With DFT-r2SCAN, we obtain for ordered Zr$_{0.75}$Hf$_{0.25}$O$_{2}$ in No. 25 (+3% uniaxial strain along [001]) a cell volume per atom of 11.5 Å³/atom.

Calculations on InVSe$_{4}$ in No. 156 (no spin) with PBE+D3(BJ) yield a cell volume per atom of 21.1 Å³/atom.

Calculations on PtCo7Ge7Si in Cm (-3% biaxial strain in the (010) plane) with PET-OMat-S (machine-learned potential) yield a cell volume per atom of 13.4 Å³/atom.

With DFT-PBEsol, we obtain for ordered Sb$_{2}$S$_{1.5}$Te$_{1.5}$ in No. 71 a cell volume per atom of 27.1 Å³/atom.

Calculations on Ti2AlN3 in C2/m with PET-OMat-S (machine-learned potential) yield a cell volume per atom of 9.3 Å³/atom.

With DFT-PBEsol, we obtain for Ti$_{7}$NiSi$_{8}$ in No. 8 (-0.8% biaxial strain in the (100) plane) a cell volume per atom of 14.1 Å³/atom.

With PET-OMAD-S (machine-learned potential), we obtain for Ni$_{3}$Zn$_{2}$Al in No. 123 (-2.4% uniaxial strain along [110]) a cell volume per atom of 11.5 Å³/atom.

In experiments on In (I4/mmm), the volume is 26.14 Å³/atom (diffraction). Calculations on In in Pm-3m with DFT-r2SCAN yield a cell volume per atom of 28.3 Å³/atom.

Calculations on ordered Ge$_{0.5}$Si$_{0.5}$O$_{2}$ in No. 4 (+3% uniaxial strain along [100]) with DFT-PBE yield a cell volume per atom of 15.9 Å³/atom.

Experiment gives unstrained ScAlO3 (Pnma) a volume of 9.30 Å³/atom (diffraction). Calculations on ScAlO$_{3}$ in No. 8 (+1.5% biaxial strain in the (100) plane) with PET-OMat-S+D3(BJ) (machine-learned potential) yield a cell volume per atom of 11.3 Å³/atom.

Experiment gives Ba2BiSbO6 (R-3) a volume of 15.66 Å³/atom (diffraction). Calculations on rhombohedral Ba$_{2}$BiSbO$_{6}$ with DFT-PBE yield a cell volume per atom of 16.2 Å³/atom.

Calculations on BiTiO$_{3}$ in No. 221 with DFT-PBEsol yield a cell volume per atom of 12.1 Å³/atom.

In the lab, YRh2 (Fd-3m) shows a volume of 17.29 Å³/atom (diffraction). With DFT-PBEsol, we obtain for C15 YRh$_{2}$ a cell volume per atom of 17.2 Å³/atom.

Calculations on RuCu3 in R-3m with PET-OMat-S (machine-learned potential) yield a cell volume per atom of 12.5 Å³/atom.

Measurements on unstrained In2O3 (R-3c) find a volume of 12.61 Å³/atom (diffraction). With DFT-r2SCAN, we obtain for In$_{2}$O$_{3}$ in No. 12 (+1% biaxial strain in the (100) plane) a cell volume per atom of 13.4 Å³/atom.

Calculations on CaCdNi4O8 in F-43m with DFT (LDA) yield a cell volume per atom of 10.5 Å³/atom.